Task: estimate the r2SCAN+D4 result for Bi2In2Se5 in P-3m1.
Answer: calculated band gap 0.00 eV

Task: estimate the r2SCAN+D3(BJ) result for Ca2Nb2O7 in C2/m.
Answer: formation energy -3.18 eV per atom
Measurements on Ca2Nb2O7 (P21) find a formation enthalpy of -3346 kJ/mol (298.15 K).

Q: What does HISS give for ordered Mg0.5Zn1.5Pd in P6/mmm?
A: The lowest optical phonon at the zone centre (negative if imaginary) is 34.45 cm⁻¹.

Q: What does DFT-PBEsol give for Zr3C2 in P-3m1 (remark: without LO-TO splitting)?
A: The highest zone-center phonon frequency is 574 cm⁻¹.

Task: estimate the DFT-PBEsol result for SnHg2SiAs4 in I-4 (remark: without LO-TO splitting).
Answer: highest zone-center phonon frequency 357 cm⁻¹

Task: estimate the DFT-r2SCAN result for ordered Sn0.125Si0.875 in I-42m (at p = 1 GPa).
Answer: lowest optical phonon at the zone centre (negative if imaginary) 115.7 cm⁻¹, mean lattice thermal conductivity at 300 K 42.95 W/(m K), lattice thermal conductivity across the c axis at 300 K 45.19 W/(m K), lattice thermal conductivity along the c axis at 300 K 38.48 W/(m K) and mean lattice thermal conductivity at 300 K with a single isotope of each element 46.95 W/(m K)

Q: What does DFT-PBEsol give for Ni2PtMo in I-4m2?
A: The density of states within about 0.2 eV of the Fermi level is 0.782 states/eV per atom, the mean Fermi velocity is 3.035 10⁵ m/s, the shear modulus (Hill average) is 109.2 GPa, the Young's modulus (Hill average) is 289.4 GPa, the elastic constant C11 is 350.1 GPa and the elastic constant C12 is 244.9 GPa.

Task: estimate the LAK result for SnNi3N in Pm-3m.
Answer: volume 12.2 Å³ per atom

Task: estimate the DFT-PBEsol result for Zn4MgS3Se2 in R3m (+3.6% [1-100] uniaxial strain, lateral dimensions fixed).
Answer: mean distance to the nearest neighbour 2.389 Å, shortest distance from Mg to its first shell of neighbours 2.438 Å and longest distance from Mg to its first shell of neighbours 2.474 Å

Q: What does LDA (VWN) give for GaAuTi4C2 in P-6m2 (remark: doubtful: the average over energy may be far from the value at the Fermi level itself, and can even change the other way)?
A: The density of states within about 0.2 eV of the Fermi level is 0.653 states/eV per atom.

Q: What does PBEsol+DMFT give for NiRu2W in P4/mmm (uniaxial [001] strain of +2%)?
A: The largest lasting moment of a d shell in the paramagnet is 0.109 μB, the largest instantaneous moment of a d shell is 1.532 μB and the mass enhancement of the quasiparticles is 1.214.

Task: estimate the DFT-r2SCAN result for Nb2SrCaBa2O9 in P-3m1.
Answer: density 5.301 g/cm³, mean distance to the nearest neighbour 2.154 Å, lattice constant a 5.853 Å, lattice constant c 7.730 Å, mean distance from Ba to its 9 nearest neighbours 2.884 Å and mean distance from Ca to its 9 nearest neighbours 2.864 Å

Q: What does HISS+SOC give for Al3CuMo4 in P3m1 (constrained to the Ti4CuAl3 lattice)?
A: The calculated band gap is 0.00 eV.

Task: estimate the DFT-HSE06 result for HgAgNaGeSSe3 in P1 (+1% equibiaxial strain in (010)).
Answer: calculated smallest direct gap 1.269 eV, energy relative to the unstrained cell 0.671 meV/atom and mean in-plane stress, positive in tension 0.410 GPa

Task: estimate the DFT-r2SCAN result for Pt7Zn in Fm-3m.
Answer: volume 15.0 Å³ per atom

Q: What does DFT-HSE06 give for Ga2In2Ba in I4/mmm (ε_biax = +3.6% in the (110) plane, all other strains zero)?
A: The lowest optical phonon at the zone centre (negative if imaginary) is 33.78 cm⁻¹.

Q: What does optB88-vdW give for NiIrSi2 in Pmn21?
A: The volume is 13.7 Å³ per atom.

Q: What does DFT-r2SCAN give for VLiF6 in Fm-3m?
A: The lowest optical phonon at the zone centre (negative if imaginary) is -40.38 cm⁻¹.

Task: estimate the DFT-HSE06 result for germanium disulphide in P21.
Answer: mean distance from Ge to its 4 nearest neighbours 2.232 Å

Task: estimate the DFT-r2SCAN result for BaSrCa2S8 in P2.
Answer: formation energy -1.58 eV per atom

Q: What does DFT-HSE06 give for BiAuBa2 in Fm-3m?
A: The lowest optical phonon at the zone centre (negative if imaginary) is 35.00 cm⁻¹.

Q: What does DFT-r2SCAN give for YCo3B2 in P6/mmm?
A: The resistivity at 300 K is 16.9 μΩ cm.

Q: What does DFT-PBEsol give for AlGa7N5As3 in P3m1 (-3% equibiaxial strain in (0001)) (remark: without LO-TO splitting)?
A: The highest zone-center phonon frequency is 616 cm⁻¹.

Q: What does PBEsol+DMFT give for VCs3O2S2 in Imm2?
A: The calculated band gap is 2.39 eV.

Task: estimate the PBEsol+D3 result for indium(II) sulfide in Pnnm (+1% equibiaxial strain in (001)) (remark: doubtful: it relaxed to a cell whose proportions differ from the given one's by over 8%).
Answer: energy relative to the unstrained cell 1.444 meV/atom and mean in-plane stress, positive in tension 1.014 GPa

Q: What does DFT-r2SCAN give for Sc2Sr2O5 in P4/mmm (constrained to the Ba2Sc2O5 lattice)?
A: The lowest optical phonon at the zone centre (negative if imaginary) is -83.93 cm⁻¹, the mean electronic relative permittivity is 3.874, the long-wavelength refractive index (mean over directions) is 1.968 and the birefringence (extraordinary less ordinary index) is -0.051.

Task: estimate the DFT-PBEsol result for In6NPSb4 in Pmm2.
Answer: calculated band gap 0.00 eV

Task: estimate the DFT-r2SCAN result for SnCoZn2 in P63/mmc.
Answer: bulk modulus 112 GPa

Task: estimate the DFT-HSE06 result for In2Cu4TiZr in P4/mmm (remark: without LO-TO splitting).
Answer: highest zone-center phonon frequency 235 cm⁻¹

Q: What does r2SCAN+D3(BJ) give for GaAsSiTe in P3m1?
A: The volume is 26.2 Å³ per atom.

Task: estimate the DFT (LDA) result for MnNaSe2 in I-4m2.
Answer: volume 21.2 Å³ per atom

Task: estimate the DFT-r2SCAN result for Mg2Si in Fm-3m.
Answer: volume 21.1 Å³ per atom
Measurements on it find a volume of 21.34 Å³/atom (diffraction).